First-principles data

When orthorhombic ordered Sn$_{0.5}$Ge$_{0.5}$O (space group Cmc2$_1$, #36) (2 GPa) is calculated with rev-vdW-DF2, the atomic volume is 15.5 Å3/atom. When YAl3O6 (space group R3) is calculated with r2SCAN, the atomic volume is 9.6 Å3/atom. When trigonal S$_5$Se$_3$SnTaW$_2$ (space group P3m1, #156) is calculated with PBE+D3(BJ) (remark: doubtful: the k-mesh, or the interpolation on it, may be too coarse), the atomic volume is 19.8 Å3/atom. We ran SevenNet-0 (machine-learned potential) on hexagonal SbTe$_4$Y (space group P-6m2, #187) (1.5 GPa) and found that its atomic volume is 33.1 Å3/atom. When HfPtSi (space group F-43m) (at 16 GPa) is calculated with PBE, the atomic volume is 17.4 Å3/atom. In the lab, HfPtSi (Pnma) at ambient pressure shows a volume of 15.91 Å³/atom (diffraction). We ran SevenNet-0 (machine-learned potential) on cubic cerium antimonide (CeSb) (space group Fm-3m, #225) (+1% isotropic strain within the (001) plane) and found that its atomic volume is 32.9 Å3/atom. When monoclinic Ag$_2$Au$_3$In$_2$Sb$_3$ (space group C2/m, #12) is calculated with PBEsol, the atomic volume is 22.9 Å3/atom. When Zn3S2Se (space group P3m1) (at 1.5 GPa) is calculated with SevenNet-0 (machine-learned potential), the atomic volume is 20.9 Å3/atom. We ran LDA on CdMg6Se2Te5 (space group R3m) and found that its atomic volume is 31.0 Å3/atom. When rhombohedral Al$_2$BaO$_6$Zr (space group R32, #155) is calculated with PET-OMAD-S (machine-learned potential), the atomic volume is 10.8 Å3/atom. When monoclinic Co$_4$Fe (space group C2/m, #12) is calculated with PET-OMat-S (machine-learned potential), the atomic volume is 11.0 Å3/atom. We ran PET-OMat-S+D3(BJ) (machine-learned potential) on ZnCdIn4Se8 (space group C2) and found that its atomic volume is 27.6 Å3/atom. We ran SevenNet-l3i5 (machine-learned potential) on rhombohedral Pb$_2$Rh$_3$S$_2$ (space group R-3m, #166) and found that its atomic volume is 19.7 Å3/atom. We ran MEAM (force field) on hcp Rh (space group P63/mmc) (at 1.5 GPa) and found that its atomic volume is 13.7 Å3/atom. Experimentally, Rh (Fm-3m) at ambient pressure has a volume of 13.75 Å³/atom (diffraction). When cubic BGaK$_2$O$_4$ (space group F-43m, #216) is calculated with PET-OMAD-S (machine-learned potential), the atomic volume is 13.5 Å3/atom. We ran LDA on SnSb2P2I2 (space group R3m) and found that its atomic volume is 26.6 Å3/atom. When orthorhombic ordered AlAs$_{0.25}$Sb$_{0.75}$ (space group Cmmm, #65) is calculated with PET-OMat-S (machine-learned potential), the atomic volume is 21.4 Å3/atom. We ran MACE-MPA-0 (machine-learned potential) on rhombohedral C$_2$NbV (space group R-3m, #166) and found that its atomic volume is 10.3 Å3/atom. When orthorhombic CrO$_3$Rb$_2$ (space group Cmce, #64) is calculated with PBE+U, the atomic volume is 20.1 Å3/atom. When PbFCl-type FIPb is calculated with PBEsol, the atomic volume is 26.1 Å3/atom. As measured, it has a volume of 26.33 Å³/atom (293 K, diffraction). We ran GFN1-xTB (tight binding) on trigonal ordered Al$_{0.75}$Ga$_{0.25}$As (space group P3m1, #156) and found that its atomic volume is 22.2 Å3/atom. When rhombohedral ordered ZnS$_{0.4}$Se$_{0.4}$Te$_{0.2}$ (space group R3m, #160) (+0.8% isotropic strain within the (10-10) plane) is calculated with PBE, the atomic volume is 23.6 Å3/atom. We ran PET-OMat-S (machine-learned potential) on orthorhombic ordered In$_{0.5}$Ga$_{0.5}$As$_{0.5}$P$_{0.5}$ (space group Pmc2$_1$, #26) and found that its atomic volume is 25.0 Å3/atom. When cubic CGa$_4$ (space group Pm-3m, #221) is calculated with LDA, the atomic volume is 15.2 Å3/atom. We ran EAM (force field) on dhcp aluminum and found that its atomic volume is 16.7 Å3/atom. Measurements on Al (Fm-3m) find a volume of 16.60 Å³/atom (diffraction). When B4 magnesium oxide (+2% isotropic strain within the (11-20) plane) is calculated with PBEsol, the atomic volume is 12.1 Å3/atom. In experiments on unstrained MgO (Fm-3m), the volume is 9.31 Å³/atom (296 K, diffraction). When orthorhombic O$_6$Pb$_2$SnZr (space group Pmm2, #25) (uniaxial strain ∥ [100]: +0.75%) is calculated with PBE, the atomic volume is 14.7 Å3/atom. When monoclinic ordered Sc$_{0.75}$Al$_{0.25}$N (space group Pm, #6) is calculated with PBE, the atomic volume is 12.8 Å3/atom. When orthorhombic ordered GaAs$_{0.75}$Sb$_{0.25}$ (space group Amm2, #38) is calculated with GFN1-xTB (tight binding), the atomic volume is 25.3 Å3/atom. When MgScSe2I (space group I-4m2) (at 1.5 GPa) is calculated with LDA, the atomic volume is 27.2 Å3/atom. When Li3Ti2SbO6 (space group C2/m) is calculated with PBE, the atomic volume is 10.8 Å3/atom. We ran PBE on TiC (space group P63/mmc) and found that its atomic volume is 12.2 Å3/atom. In the lab, TiC (Fm-3m) shows a volume of 10.13 Å³/atom (diffraction).